Formula; Space group; Case; Theory; Remark; Result; experimental value
ScNi4Au; F-43m; +1.2% uniaxial strain along [111]; r2SCAN+SOC; -; computed band gap 0.00 eV; -
Nb6WPt; I4/mmm; -; DFT-PBEsol; -; energy of formation -0.16 eV per atom; -
rhombohedral Sr3CaN2F2; R-3m, #166; -; PET-MAD-S 1.6 (machine-learned potential); doubtful: the cell and its end members may not have kept one structure; energy of mixing from Sr2NF and Ca2NF in the Fd-3m structure 18.38 meV/atom; -
monoclinic NbNi4Ga; C2/m, #12; +2% biaxial strain in the (010) plane; hybrid DFT (HSE06); doubtful: it relaxed to a cell whose proportions differ from the given one's by over 8%; volume 12.3 Å³ per atom; -
Na2PbZnF6; Fm-3m; -; hybrid DFT (HSE06); -; computed smallest direct gap 5.356 eV; -
tetragonal Co2Ni4AlGe5; I4/mmm, #139; -; r2SCAN+rVV10; -; energy of formation -0.08 eV per atom; -
zinc-blende boron phosphide; -; -; DFT (LDA); -; computed smallest direct gap 3.394 eV; BP (F-43m): smallest direct gap = 4.25 eV (film, photo- and electroreflectance)
KSrI3; Cmcm; -; PET-OMat-S (machine-learned potential); -; volume 45.8 Å³ per atom; -
CsRb2LiF4; Imm2; -; PBE0; -; lowest optical phonon at the zone centre (negative if imaginary) 34.12 cm⁻¹; -
trigonal TiPt2S2Se4; P3m1, #156; -; r2SCAN+D3(BJ); -; lowest optical phonon at the zone centre (negative if imaginary) 21.62 cm⁻¹; -
rhombohedral zirconium diselenide; R-3m, #166; -; HSEsol; -; computed smallest direct gap 1.788 eV; ZrSe2 (P-3m1): smallest direct gap = 1.61 eV
TaSbO; P21/c; -; DFT-PBEsol; -; energy of formation -1.03 eV per atom; -